DFT results

anatase-type SnO2 (I41/amd) by r²SCAN → static dielectric constant κ 8.9; vs expt.: SnO2 (cassiterite, P42/mnm): static permittivity = 14 (natural mineral, dielectric-liquid separation method)
MgZnO₂ (P3m1, #156), under biaxial strain of -2.4% in the (0001) plane by PET-OMat-S (machine-learned potential) → average volume per atom 11.9 Å³ per atom
GeSi2 (Imma), at 1.5 GPa by GFN1-xTB (tight binding) (remark: doubtful: the gap is so narrow that the bands may be inverted) → conduction-band effective mass 0.37 m_0
Zn₇S₄Se₃ (R3m, #160), under biaxial strain of +1.5% in the (0001) plane by Stillinger-Weber (force field) → average volume per atom 21.5 Å³ per atom
HfTi₂Ni₂Si₃ (Pm, #6), (001) in-plane biaxial strain of +3%, no out-of-plane cell relaxation by GGA-PBEsol → mean NN distance 2.408 angstrom, shortest Si–neighbor distance in the first coordination shell 2.290 angstrom, maximum distance from Si to its first-shell neighbors 2.877 angstrom
ZrTi3O8 (P1), +0.5% biaxial strain in the (001) plane by SevenNet-l3i5 (machine-learned potential) → average volume per atom 12.6 Å³ per atom
La2Ni7AlGe2 (P2/m) by GGA-PBE → a 5.167 angstrom, b lattice parameter 4.051 angstrom, unit cell dimension c 8.797 angstrom, interaxial angle β in the conventional cell 91.10 °
4H-germanium by vdW-DF-cx → average volume per atom 23.8 Å³ per atom; vs expt.: Ge (Fd-3m): volume = 22.63 Å³/atom (diffraction)
rhombohedral bismuth(III) selenide (R-3m, #166), under biaxial strain of +0.8% in the (0001) plane by PBE+D3(BJ) (remark: without LO-TO splitting) → top zone-centre optical mode 176 cm⁻¹; vs expt.: unstrained Bi2Se3 (R-3m): highest zone-centre phonon = 174.5 cm⁻¹ (single crystal, Raman scattering)
C5Si9 (R3m) by GFN1-xTB (tight binding) (remark: doubtful: it relaxed to a cell whose proportions differ from the given one's by over 8%) → average volume per atom 13.9 Å³ per atom
Co₂CS (Pmn2₁, #31), (010) in-plane biaxial strain of -1.5%, no out-of-plane cell relaxation by GGA-PBE → mean NN distance 1.953 angstrom, shortest C–neighbor distance in the first coordination shell 1.818 angstrom, maximum distance from C to its first-shell neighbors 1.960 angstrom
WTaSe2Te2 (P-6m2), +0.8% uniaxial strain along [1-100] by optB86b-vdW → average volume per atom 23.7 Å³ per atom
Sn₂SeTe (P4/mmm, #123), under biaxial strain of +1.5% in the (100) plane by r2SCAN+rVV10 → average volume per atom 29.9 Å³ per atom
ZrTaSnSe6 (P3m1), +0.5% uniaxial strain along [11-20] by rev-vdW-DF2 → average volume per atom 24.4 Å³ per atom
GeSSe (C2, #5), ordered, space group C2 by PET-OMAD-S (machine-learned potential) → ΔEf -0.27 eV atom⁻¹
TaCl2I2 (Immm) by PET-OMat-S+D3(BJ) (machine-learned potential) → ΔEf -1.21 eV atom⁻¹
Co₄GeTi (P-6m2, #187) by MACE-MPA-0 (machine-learned potential) (remark: without LO-TO splitting) → top zone-centre optical mode 270 cm⁻¹
CuAlCl4 (Cmmm) by GGA-PBE → average volume per atom 23.2 Å³ per atom; vs expt.: CuAlCl4 (Pna21): volume = 25.06 Å³/atom (293 K, diffraction)
BaCaNb₂O₆ (P4/mmm, #123), under biaxial strain of -1.5% in the (110) plane by revPBE → N(E) within ~0.2 eV of EF 0.237 states/eV per atom
Ti₂SiGe (Pmmm, #47) by optB88-vdW → N(E) within ~0.2 eV of EF 0.621 states/eV per atom
PTO (Amm2, #38), in the unit cell of BaTiO₃ by GW (G₀W₀@PBE) → calculated direct gap Eg,dir 3.965 eV
SnCuO₂ (Pm, #6) by PBE+D3(BJ) → avg. NN distance at the Cu site (3 neighbors) 2.096 angstrom
InGaN₂ (Cm, #8) by r²SCAN → calculated energy gap 0.67 eV; vs expt.: In0.5Ga0.5N (alloy, wurtzite, P63mc): band gap = 1.75 eV (film, 295 K, optical absorption)
Na₃ZrF₈ (Cmcm, #63) by SevenNet-l3i5+D3(BJ) (machine-learned potential) → isotropic shear modulus μ (Hill approximation) 13.75 GPa, Hill Young's modulus EH 35.75 GPa, Poisson's ratio (Voigt–Reuss–Hill average) 0.300, longitudinal wave velocity of the polycrystalline aggregate 4.174 km/s, S-wave velocity of the polycrystalline material 2.232 km/s, Debye temperature ΘD from the average sound velocity 296.7 K
TaWS₄ (Cm, #8), +1.2% strain applied along the [100] axis by GGA-PBE → calculated energy gap 0.00 eV
Al6N5As (Pm) by GGA-PBE → N(E) within ~0.4 eV of EF 0.067 states/eV per atom
4H-ZnS (P63mc), +1.5% biaxial strain in the (0001) plane by PBEsol+U → conduction-band effective mass 0.17 m_0; vs expt.: unstrained ZnS (hexagonal (C6v)): electron mass = 0.28 m_e (single crystal)
Pb₂CGe (R3m, #160), +3.6% [0001]/[1-100] shear strain by SCAN → calculated energy gap 0.00 eV
InGa₄Sb₅ (R3m, #160) by GGA-PBE → average volume per atom 31.7 Å³ per atom
CsCl-type ZrRu, 10 GPa by revPBE → N(E) within ~0.2 eV of EF 0.297 states/eV per atom, average vF 6.365 10⁵ m/s
Ca₂ZrPbO₆ (Fm-3m, #225) by HSE06@PBE → calculated direct gap Eg,dir 4.629 eV
Al6N2As3Sb (P3m1) by LDA (remark: doubtful: the result may have an error that comes from the set-up or the analysis) → mean distance between the Al site and its first-shell neighbors 2.247 angstrom